DFT results

* Cd2SeSO8 (space group Pm): PBE0 theoretical largest eigenvalue gap in the neighborhood of the Fermi level 4.813 eV, theoretical highest occupied to lowest unoccupied eigenvalue gap 4.813 eV
* ordered RuGe0.25Si0.75 (space group R3, #146), neutral V_Ru (next to 2 Ge, 6 Ru and 5 Si), supercell size: 32 atoms: HSE06 hybrid DFT theoretical largest eigenvalue gap in the neighborhood of the Fermi level 0.512 eV, theoretical highest occupied to lowest unoccupied eigenvalue gap 0.000 eV
* CsIO3 (space group R3m): PBE+D3(BJ) theoretical largest eigenvalue gap in the neighborhood of the Fermi level 3.138 eV, theoretical highest occupied to lowest unoccupied eigenvalue gap 3.138 eV [observed: band gap 4.2 eV (powder)]
* wurtzite CdTe, Al_Cd, Al doping level: 12.5%: DFT (PBEsol) theoretical largest eigenvalue gap in the neighborhood of the Fermi level 0.613 eV, theoretical highest occupied to lowest unoccupied eigenvalue gap 0.000 eV [observed: CdTe (P63mc): band gap 1.47 eV (film, UV-Vis absorption)]
* ordered Ge1.5Si1.5N4 (space group R3, #146), neutral V_N (next to 2 Ge and 1 Si), supercell size: 28 atoms: PBE+D3 theoretical largest eigenvalue gap in the neighborhood of the Fermi level 0.885 eV, theoretical highest occupied to lowest unoccupied eigenvalue gap 0.000 eV
* Na2AgCuO4 (space group Pm, #6), neutral Cu_Ag, 32-atom supercell, +0.5% in-plane biaxial strain, (100)-oriented in the ordered crystal's frame: r2SCAN meta-GGA theoretical largest eigenvalue gap in the neighborhood of the Fermi level 0.632 eV, theoretical highest occupied to lowest unoccupied eigenvalue gap 0.632 eV
* Cd3Hg3STe5 (space group Cm, #8): HSE06 hybrid DFT theoretical largest eigenvalue gap in the neighborhood of the Fermi level 0.498 eV, theoretical highest occupied to lowest unoccupied eigenvalue gap 0.498 eV
* 2H beta-GaSe, Sn_Ga, 1 of 16 replaced: PBE+D3(BJ) (remark: doubtful) theoretical largest eigenvalue gap in the neighborhood of the Fermi level 0.276 eV [observed: undoped GaSe (P63/mmc): band gap 2.0 eV]